DFT results

Calculations on TiO [P63/mmc] with PET-OMAD-S (machine-learned potential) yield a shear modulus (VRH average) of 175.9 GPa, an isotropic Young's modulus in the Voigt–Reuss–Hill (VRH) scheme of 422.2 GPa, an elastic constant C11 of 431.0 GPa, an elastic constant C12 of 129.1 GPa, an elastic constant C13 of 113.0 GPa and an elastic constant C33 of 550.2 GPa.

With SevenNet-0 (machine-learned potential), we obtain for AlNaSi [P4/nmm] ((001)-plane biaxial strain: -1%) an atomic volume of 21.1 Å³/atom. Measurements on unstrained AlNaSi (P4/nmm) find a volume of 21.03 Å³/atom (diffraction).

Calculations on Na3As-type Li3P ((11-20)-plane biaxial strain: +1%) with PBEsol on HSE06 bands with spin–orbit coupling yield an orientation-averaged electron mobility at 300 K of 228.5 cm²/(V s), a mean μe in the strained plane at 300 K of 236.8 cm²/(V s), a mobility of electrons along the normal to the strained plane at T = 300 K of 211.8 cm²/(V s), a hole mobility μh at 300 K (averaged over directions) of 49.96 cm²/(V s), a mean in-plane hole mobility at 300 K (plane of strain) of 31.71 cm²/(V s) and a μh (300 K, perpendicular to the strained plane) of 86.47 cm²/(V s).

With DFT-PBEsol, we obtain for Zn4TeO3 [P-43m] an atomic volume of 15.0 Å³/atom.